Calculated properties

rock-salt ScN (Fm-3m)
functional: DFT-PBE
volume: 12 Å³ per atom
experiment: volume = 10.94 Å³/atom (diffraction)

α′-Ag₃In, +1% [001] uniaxial strain
functional: DFT-PBE
remark: doubtful: the k-mesh, or the interpolation on it, may be too coarse
volume: 19 Å³ per atom
experiment: unstrained Ag3In (Pm-3m): volume = 17.79 Å³/atom (diffraction)

AgAuTe (Cmcm), -1.5% uniaxial strain along [001]
functional: PET-OMat-S+D3(BJ) (machine-learned potential)
remark: doubtful: it relaxed to a cell whose proportions differ from the given one's by over 8%
volume: 24 Å³ per atom

Cu₂Al₃ (Immm)
functional: EAM (force field)
volume: 13 Å³ per atom

rock-salt tin(II) telluride (Fm3̄m)
functional: SevenNet-l3i5 (machine-learned potential)
volume: 33 Å³ per atom
experiment: volume = 31.45 Å³/atom (diffraction)

orthorhombic platinum silicide, under biaxial strain of -1.5% in the (001) plane
functional: DFT-PBEsol
volume: 15 Å³ per atom
experiment: unstrained PtSi (Pnma): volume = 14.79 Å³/atom (diffraction)

CoNiSi₄ (P4/mmm)
functional: MACE-MPA-0 (machine-learned potential)
volume: 13 Å³ per atom

NiCuAl (P3m1), under biaxial strain of +3.6% in the (101̄0) plane
functional: DFT-PBE
volume: 13 Å³ per atom